Simulation summary

Ba2Ga2O5 [Imma, #74] / r²SCAN / average electron effective mass 0.24 m0
CaZnGa [P63/mmc, #194], P = 0.5 GPa / LDA / calculated energy gap 0.00 eV
ScZrAuZn [P4mm, #99] / PBEsol / atomic volume 18.4 Å³ per atom
HgF2 [Fm-3m] / r²SCAN / B0 107 GPa; vs expt.: bulk modulus = 94.4 GPa (powder, high-pressure X-ray diffraction)
Hf2MoPt [Fm-3m, #225] / r²SCAN (remark: without LO-TO splitting) / top zone-centre optical mode 198 cm⁻¹
Ca5As5P3 [Cm] / r²SCAN / mean shortest distance from P to any other atom 2.191 angstrom / mean shortest distance from As to any other atom 2.287 angstrom
LaAg3Al2 [P6/mmm] / HSE06 / atomic volume 20.5 Å³ per atom; vs expt.: volume = 20.21 Å³/atom (diffraction)
Ca3Al [Pm-3m] / HSE06 / ⟨vF⟩ 2.878 10⁵ m/s
MgBi2HfO6 [R3, #146] / r²SCAN / frequency of the lowest Γ-point optical mode (negative values denote imaginary frequencies) 72.30 cm⁻¹ / average ε∞ 5.167 / long-wavelength index of refraction (isotropic average) 2.273 / double refraction (ne − no) -0.057
CaAgZnSi2 [I-4m2, #119], biaxial ε∥ = +1.5%, (001) plane / PBEsol / density of states within about 0.2 eV of the Fermi energy 0.216 states/eV per atom / energy difference ΔE with respect to the unstrained lattice 3.562 meV per atom / mean in-plane stress σ∥ (positive = tensile) 2.119 GPa
ordered Sc0.75Al0.25N [C2/m, #12], biaxial ε∥ = +1.5%, (001) plane / r²SCAN / energy difference ΔE with respect to the unstrained lattice 6.477 meV per atom / mean in-plane stress σ∥ (positive = tensile) 6.529 GPa
CoSnCl2F4 [P-1, #2] / PBEsol+SOC / maximum local spin moment 2.599 μ_B / maximum magnitude of the site-projected orbital moment 0.237 μ_B
HgCd4STe4 [R3m, #160] / PBEsol / frequency of the lowest Γ-point optical mode (negative values denote imaginary frequencies) 17.96 cm⁻¹
Sc2Si [P-62m] / r²SCAN (remark: doubtful) / phonon resistivity ρph perpendicular to c at room temperature 116.8 μΩ·cm / phonon-limited electrical resistivity ρc at room temperature 125.6 μΩ·cm / e-ph coupling constant 0.429 / electron mean free path λ (300 K) 1.934 nm
MgTe (magnesium telluride) [R-3m, #166] / r²SCAN+D3(BJ) (remark: without LO-TO splitting) / top zone-centre optical mode 261 cm⁻¹
CuAlTe2 (copper aluminum ditelluride) [Pm, #6] / rVV10 / ΔHf -0.25 eV atom⁻¹